First-principles data

Within PBE, KNaO (F-43m) is found to have a V/N of 19.0 A^3/atom.
Within PBEsol, NaCl-type sodium iodide is found to have a V/N of 32.5 A^3/atom. Experimentally, it has a volume of 33.90 Å³/atom (diffraction).
Fe₄NbZr (P3̄m1) was studied in PBE, where its V/N equals 13.8 A^3/atom.
Within PBEsol, Be (beryllium) (P6₃/mmc) (under 16 GPa) is found to have a V/N of 7.1 A^3/atom. Experiment gives Be (P63/mmc) at ambient pressure a volume of 8.11 Å³/atom (diffraction).
CaPbZr2O6 (Pmm2) (at 2.5 GPa) was studied in SevenNet-0 (machine-learned potential), where its V/N equals 14.7 A^3/atom.
Within PBEsol, YNbO₄ (yttrium niobate) (Imm2) is found to have a V/N of 21.8 A^3/atom. When YNbO4 (C2/c) is measured, the volume is 12.36 Å³/atom (diffraction).
Zr₂BiCsO₆ (P4/mmm) was studied in PBE, where its V/N equals 14.8 A^3/atom.
epsilon-FeSi-type nickel monosilicide was studied in r2SCAN, where its V/N equals 11.1 A^3/atom. Measurements on NiSi (Pnma) find a volume of 12.15 Å³/atom (diffraction).